DFT results

We ran r²SCAN on the (100) surface of NiCu (Pnma) (7.0 Å film) (remark: doubtful) and found that its work function Φ is 4.66 eV.

When the (1 0 0) surface of YPdAuAg intermetallic (I-4m2) (8.3 Å film) is calculated with GGA-PBEsol, the work function Φ is 3.88 eV.

When the (110) surface of CoNiSi (Pnma) (8.8 Å film) is calculated with r²SCAN, the work function Φ is 4.67 eV.

We ran SOGGA on a neutral V_Ta center in a sheet of NiTa₂S₆ (nickel tantalum sulfide) (27-atom cell) (remark: doubtful) and found that its work function Φ is 5.09 eV.

We ran HSEsol+SOC on the (0 1 0) surface of Sc₃Ta₂NbC₆ (scandium tantalum niobium carbide) (C2/m) (14.3 Å film) and found that its work function Φ is 3.93 eV.

We ran GGA-PBEsol on the (1 1 1) surface of Sc₆Sn₂N (scandium tin nitride) (Fm-3m) (5.1 Å film) and found that its work function Φ is 3.83 eV.

When the (1 0 0) surface of Ni₂InTe (nickel indium telluride) (Pbcm) (7.9 Å film) is calculated with GGA-PBEsol, the work function Φ is 4.51 eV.

We ran N12 on an ultrathin sheet of Mo₂NbSe₄Te₂ (remark: doubtful: the cell's symmetry or starting geometry may have kept it from a lower structure) and found that its work function Φ is 4.79 eV.

When the (001) surface of CoSe2 (Fd-3m) (9.6 Å film) is calculated with r²SCAN, the work function Φ is 5.42 eV.

When the (1 0 0) surface of Fe₈Co₂Si (iron cobalt silicide) (C2/m) (20.6 Å film) is calculated with HSE, the work function Φ is 4.15 eV.

When the (1 1 0) surface of TiPtCuAl intermetallic (F-43m) (4.3 Å film) is calculated with optB88-vdW, the work function Φ is 4.61 eV.

When the (1 0 1) surface of Ti₃MoCo₂ intermetallic (P4/mmm) (5.7 Å film) is calculated with HSE, the work function Φ is 3.90 eV.

When GeNi₂SiTi₂(0 1 0) surface (Pmc2₁) (21.1 Å film) is calculated with r²SCAN, the work function Φ is 3.91 eV.

We ran r²SCAN on Cu3Au-type Pt₃Ti(3 1 1) surface (5.9 Å film) and found that its work function Φ is 4.84 eV. When Pt3Ti (Pm-3m) is measured, the work function is 5.02 eV (single crystal, (111) face, ultraviolet photoelectron spectroscopy).

We ran r²SCAN on the (10-10) surface of Mg2Pd3Sn (P-3m1) (3.9 Å film) and found that its work function Φ is 3.50 eV.

When the (110) surface of Rh5Cu (P4/mmm) (3.8 Å film) is calculated with GGA-PBEsol, the work function Φ is 5.26 eV.